Calculated properties

Crystal	Symmetry	experiment	Method	Result
SrSnVO5	C2/c	-	r²SCAN+U	maximum spin moment within an atomic sphere 0.72 μB
strontium manganese silicide (SrMn2Si2)	I4/mmm, #139	-	DFT (r2SCAN)	maximum spin moment within an atomic sphere 3.66 μB
ordered Rb0.5Na0.5FeBr4	C2/m, #12	-	r²SCAN+U+rVV10	maximum spin moment within an atomic sphere 3.89 μB
cesium cerium bromide (CsCeBr4)	Cmcm, #63	-	r²SCAN+U	maximum spin moment within an atomic sphere 1.00 μB
ordered Y3Mg0.5Zn0.5	I4/mmm, #139	-	DFT (r2SCAN)	maximum spin moment within an atomic sphere 0.28 μB
C14H14MnN10	P-1	-	r²SCAN+rVV10	maximum spin moment within an atomic sphere 4.09 μB
calcium silver fluoride (CaAgF5)	P21/c, #14	-	DFT (r2SCAN)	maximum spin moment within an atomic sphere 0.85 μB; E(best non-AM order) − E(best AM order) -3.3 meV per magnetic atom
Sr2VWO6	C2/m	-	r²SCAN+U	maximum spin moment within an atomic sphere 1.49 μB
MnNbS5	P21/m	-	r²SCAN+rVV10	maximum spin moment within an atomic sphere 3.20 μB
Ba2Ni(BO3)2	R-3m, #166	-	r²SCAN+U	maximum spin moment within an atomic sphere 1.75 μB
NbCrP	P-62m	-	DFT (r2SCAN)	maximum spin moment within an atomic sphere 2.01 μB
cobalt manganese telluride (Co2MnTe3)	P21/m, #11	-	r²SCAN+rVV10	maximum spin moment within an atomic sphere 3.89 μB
Eu3Ga5 intermetallic	Cmcm, #63	-	DFT (r2SCAN)	maximum spin moment within an atomic sphere 6.87 μB
sodium gallium chromium oxide (Na3GaCr2O6)	C2/m, #12	-	r²SCAN+U	maximum spin moment within an atomic sphere 2.46 μB
nickel chromium selenide (Ni3CrSe4)	P-43m, #215	-	DFT (r2SCAN)	maximum spin moment within an atomic sphere 1.54 μB
sodium cobalt sulfide (Na2CoS2)	Ibam, #72	-	DFT (r2SCAN)	maximum spin moment within an atomic sphere 2.18 μB
TaMoCo6 intermetallic	P-6m2, #187	-	DFT (r2SCAN)	maximum spin moment within an atomic sphere 1.26 μB
NaNiF3	Cmcm	NaNiF3 (orthorhombic, Pnma): ordered moment 2 μB (for Ni, 4.2 K)	r²SCAN+U	maximum spin moment within an atomic sphere 1.74 μB; avg. spin splitting (VBM − 1 eV to VBM) 0.007 eV; average spin splitting in the lowest 1 eV of unoccupied states 0.004 eV; E(best non-AM order) − E(best AM order) 0.0 meV per magnetic atom
FeHP2O7	P21/c, #14	-	r²SCAN+U	maximum spin moment within an atomic sphere 4.02 μB; E(best non-AM order) − E(best AM order) -2.3 meV per magnetic atom
chromium nickel phosphide (CrNiP2)	Pmc21, #26	-	DFT (r2SCAN)	maximum spin moment within an atomic sphere 1.60 μB; E(best non-AM order) − E(best AM order) -114 meV per magnetic atom
Y2CoAl3 intermetallic	P63/mmc, #194	-	DFT (r2SCAN)	maximum spin moment within an atomic sphere 1.35 μB; E(best non-AM order) − E(best AM order) -36 meV per magnetic atom
AuGeF6	P-1	-	r²SCAN+rVV10	maximum spin moment within an atomic sphere 0.62 μB
Sc8Ag2Sn intermetallic	C2/m, #12	-	DFT (r2SCAN)	maximum spin moment within an atomic sphere 0.28 μB
MnPt8Zn2 intermetallic	C2/m, #12	-	DFT (r2SCAN)	maximum spin moment within an atomic sphere 4.06 μB
CrHfTaO6	P42nm	-	r²SCAN+U	maximum spin moment within an atomic sphere 2.46 μB; E(best non-AM order) − E(best AM order) -0.9 meV per magnetic atom
farringtonite-type Co3(PO4)2	-	ordered moment 3.49 μB (single crystal, for Co, 4.2 K, single-crystal neutron diffraction)	r²SCAN+U	maximum spin moment within an atomic sphere 2.64 μB; E(best non-AM order) − E(best AM order) -0.8 meV per magnetic atom
SrFe4As12	Im-3	-	DFT (r2SCAN)	maximum spin moment within an atomic sphere 1.16 μB
Sc6FeRh5 intermetallic	Immm, #71	-	DFT (r2SCAN)	maximum spin moment within an atomic sphere 1.07 μB
strontium gadolinium bismuth oxide (Sr4GdBiO8)	P2/m, #10	-	DFT (r2SCAN)	maximum spin moment within an atomic sphere 6.84 μB
Y3Co2Au	P4/mmm	-	DFT (r2SCAN)	maximum spin moment within an atomic sphere 1.49 μB
Ca2Fe(PO4)2·2H2O	P-1, #2	-	r²SCAN+U	maximum spin moment within an atomic sphere 3.52 μB
lanthanum iron aluminum silicide (La3FeAl3Si2)	P-62m, #189	-	DFT (r2SCAN)	maximum spin moment within an atomic sphere 2.50 μB